First-principles data

According to r2SCAN+D3(BJ), KAgF2 (space group P6_3/mmc) (+3% biaxial strain in the (11-20) plane) has a calculated bandgap of 2.11 eV. According to r2SCAN-L, MoAg2Cu (space group I4/mmm) (on the lattice of MoRh2Cu) has a DOS within ~0.2 eV of EF of 0.924 states/eV per atom and a mean carrier speed at the Fermi energy of 2.351 10⁵ m/s. According to LDA, Na8Se3O (space group Pm-3m) has an elastic Debye temperature θD of 290.3 K. At the PBEsol level, CsK4CuO2Se (space group P4/mmm) (-0.75% uniaxial strain along [001]) shows an energy relative to the unstrained structure of 0.282 meV per atom and an axial stress under uniaxial loading (tensile positive) of -0.430 GPa. At the r²SCAN level, B19 TiPd (space group Pmma) (+2.4% biaxial strain in the (100) plane, other dimensions held) shows a DOS within ~0.2 eV of EF of 1.072 states/eV per atom, a mean carrier speed at the Fermi energy of 3.048 10⁵ m/s, an energy relative to the unstrained structure of 18.13 meV per atom and a direction-averaged in-plane stress σip (positive for tension) of 7.497 GPa. At the HSE06 level, MgIn2S4 (space group I-4) shows a calculated bandgap of 3.03 eV. At the SCAN+rVV10 level, ScAuO2 (space group R-3m) (+1% biaxial strain in the (0001) plane) shows a calculated bandgap of 2.04 eV. At the r²SCAN level, Ca2In2I3Cl3 (space group Cm) (remark: doubtful: two programs disagree under PBEsol) shows an electron band mass of 1.75 mₑ. At the AM05 level, Mg6NiPtPd4 (space group I4/mmm) (+0.8% uniaxial strain along [001]) shows a DOS within ~0.4 eV of EF of 0.310 states/eV per atom. According to ωB97X, Sc2S3 (space group P21/m) has a calculated bandgap of 7.08 eV. In the lab, Sc2S3 (Fddd) shows a band gap of 2.53 eV (powder, diffuse reflection spectroscopy). At the mBEEF level, Nb5Ru (space group P4/mmm) (+0.8% uniaxial strain along [100]) shows a DOS within ~0.2 eV of EF of 0.750 states/eV per atom, an energy relative to the unstrained structure of 0.571 meV per atom and an axial stress under uniaxial loading (tensile positive) of 1.499 GPa. According to HSEsol, Al4AsSbBi2 (space group P2/m) has a calculated bandgap of 0.00 eV.